According to r²SCAN+U, GeV₃O₉ (No. 90) has a highest magnetic moment on any atom of 0.67 μ_B, a saturation magnetisation μ_0M_s of 0.00 T and a magnetic energy difference ΔE = E_other − E_FM (lowest-energy other order) of -7 meV per magnetic atom.
At the r2SCAN level, Sc₄ZnGa₃ (No. 38) (remark: the magnetic order is undecided) shows a highest magnetic moment on any atom of 0.18 μ_B, a saturation magnetisation μ_0M_s of 0.10 T and a magnitude of the spin polarisation of the Fermi-level density of states of 11 %.
At the r2SCAN level, Li₃Mg₄Ni (No. 123) shows a highest magnetic moment on any atom of 0.43 μ_B, a saturation magnetisation μ_0M_s of 0.03 T, a magnitude of the spin polarisation of the Fermi-level density of states of 2 % and a magnetic energy difference ΔE = E_other − E_FM (lowest-energy other order) of 11 meV per magnetic atom.
At the r2SCAN level, Ti6SnSb (Pm-3) shows a highest magnetic moment on any atom of 0.73 μ_B, a saturation magnetisation μ_0M_s of 0.50 T, a magnitude of the spin polarisation of the Fermi-level density of states of 45 % and a magnetic energy difference ΔE = E_other − E_FM (lowest-energy other order) of 10 meV per magnetic atom.
According to r2SCAN, Hf₆FeGa₂ (No. 189) has a highest magnetic moment on any atom of 1.31 μ_B, a saturation magnetisation μ_0M_s of 0.00 T, a magnitude of the spin polarisation of the Fermi-level density of states of 0.00 % and a magnetic energy difference ΔE = E_other − E_FM (lowest-energy other order) of -14 meV per magnetic atom.
At the r2SCAN level, Ho₄C₂As (No. 63) (remark: 4f moments left out; the magnetic order is undecided) shows a highest magnetic moment on any atom of 0.10 μ_B, a saturation magnetisation μ_0M_s of 0.08 T and a magnitude of the spin polarisation of the Fermi-level density of states of 67 %.
At the r2SCAN level, Co₂AlO₄ (No. 74) shows a highest magnetic moment on any atom of 2.39 μ_B, a saturation magnetisation μ_0M_s of 0.00 T and a magnetic energy difference ΔE = E_other − E_FM (lowest-energy other order) of -19 meV per magnetic atom.
According to r2SCAN, Ce₂FeRu₃ (No. 166) has a highest magnetic moment on any atom of 2.82 μ_B, a saturation magnetisation μ_0M_s of 0.00 T, a magnitude of the spin polarisation of the Fermi-level density of states of 0.00 % and a magnetic energy difference ΔE = E_other − E_FM (lowest-energy other order) of -30 meV per magnetic atom.
At the r²SCAN+U level, RbMoO(PO4)Cl (P4/nmm) shows a highest magnetic moment on any atom of 0.42 μ_B, a saturation magnetisation μ_0M_s of 0.00 T and a magnetic energy difference ΔE = E_other − E_FM (lowest-energy other order) of -2 meV per magnetic atom. When it is measured, the ordered moment is 0.53 μB (for Mo, 1.5 K, neutron powder diffraction).
According to r2SCAN, NiVF₆ (No. 148) has a highest magnetic moment on any atom of 1.71 μ_B, a saturation magnetisation μ_0M_s of 0.00 T and a magnetic energy difference ΔE = E_other − E_FM (lowest-energy other order) of -17 meV per magnetic atom.
At the r2SCAN level, HoCoGe (No. 62) (remark: 4f moments left out) shows a highest magnetic moment on any atom of 1.27 μ_B, a saturation magnetisation μ_0M_s of 0.00 T, a magnitude of the spin polarisation of the Fermi-level density of states of 0.00 % and a magnetic energy difference ΔE = E_other − E_FM (lowest-energy other order) of -65 meV per magnetic atom. In experiments on it, the saturation moment per atom is 2.833 μB (polycrystal, 5 K, SQUID magnetization at 5 T).
According to r2SCAN, TcCo2In4 (P4/mmm) has a highest magnetic moment on any atom of 1.51 μ_B, a saturation magnetisation μ_0M_s of 0.00 T and a magnitude of the spin polarisation of the Fermi-level density of states of 0.00 %.
According to r²SCAN+U, Mg6HgMnO8 (P4/mmm) has a highest magnetic moment on any atom of 4.03 μ_B, a saturation magnetisation μ_0M_s of 0.00 T and a magnetic energy difference ΔE = E_other − E_FM (lowest-energy other order) of -67 meV per magnetic atom.
At the r2SCAN level, MnIr₈ (No. 139) shows a highest magnetic moment on any atom of 3.34 μ_B, a saturation magnetisation μ_0M_s of 0.11 T, a magnitude of the spin polarisation of the Fermi-level density of states of 4 % and a magnetic energy difference ΔE = E_other − E_FM (lowest-energy other order) of 189 meV per magnetic atom.
According to r²SCAN+rVV10, MgTc (No. 221) has a highest magnetic moment on any atom of 1.93 μ_B, a saturation magnetisation μ_0M_s of 0.76 T, a magnitude of the spin polarisation of the Fermi-level density of states of 38 % and a magnetic energy difference ΔE = E_other − E_FM (lowest-energy other order) of 116 meV per magnetic atom.
According to r²SCAN+U, CrTiSbO₆ (No. 102) has a highest magnetic moment on any atom of 2.43 μ_B, a saturation magnetisation μ_0M_s of 0.00 T and a magnetic energy difference ΔE = E_other − E_FM (lowest-energy other order) of -3 meV per magnetic atom.